Compound & Symmetry & observed & Theory & Remark & Result \\
\hline
rock-salt titanium nitride & Fm$\bar{3}$m & - & DFT (PBE) & the same as its TO mode, since it is a metal in this method & LO phonon at Γ 506 cm⁻¹ \\
ZB indium phosphide & - & formation enthalpy = -88.7 kJ/mol (298 K) & AM05 & - & formation energy -0.2 eV per atom \\
olivine-type beryllium aluminate & - & - & vdW-DF3-opt2 & - & elastic constant C33 500 GPa; elastic constant C44 140 GPa; elastic constant C66 140 GPa \\
CsGdCdSe$_3$ & Cmcm & a = 4.278, b = 15.832, c = 11.155 Å (153 K, diffraction, on the paper's own axes) & LAK & - & lattice constant a 4.376 Å; lattice constant b 16.139 Å; lattice constant c 11.406 Å \\
beta-AgI & P63mc & shear modulus = 4.4 GPa (β), Young's modulus = 12 GPa (β), Poisson's ratio = 0.4 (β), C11 = 29.3 GPa (295 K), C12 = 21.3 GPa (295 K), C13 = 19.6 GPa (β, single crystal, 298 K, constant electric field) & PBE0 & - & isotropic shear modulus 5.67 GPa; isotropic Young's modulus 15.9 GPa; isotropic Poisson's ratio 0.398; elastic constant C11 33.6 GPa; elastic constant C12 23.0 GPa; elastic constant C13 20.5 GPa \\
CdSiO3 & P21/c & volume = 12.62 Å³/atom (293 K, diffraction) & RPBE & - & volume 14 Å³ per atom \\
diiron phosphide & P$\bar{6}$2m & bulk modulus = 165 GPa (powder) & optB86b-vdW & - & bulk modulus 223 GPa \\
NaCl-type calcium selenide & - & electronic permittivity = 5.04 (rock-salt) & revPBE & - & electronic permittivity 5.47 \\
Mg4Nb2O9 & P-3c1 & - & DFT (PBE) & of the electrons alone, at long wavelengths & refractive index 2.01; birefringence 0.0182 \\
BiMn2O5 & Pbam & - & vdW-DF-cx & - & formation energy -1.7 eV per atom \\
CaC2-type lutetium dicarbide & I4/mmm & a = 3.563, c = 5.964 Å (CaC2 type, 297 K, neutron diffraction) & HSE06 hybrid DFT & - & lattice constant a 3.586 Å; lattice constant c 6.041 Å \\
CsCu$_2$I$_3$ & Cmcm & a = 10.505, b = 13.147, c = 6.072 Å (diffraction, on the paper's own axes) & MS2 & - & lattice constant a 10.304 Å; lattice constant b 13.492 Å; lattice constant c 6.059 Å \\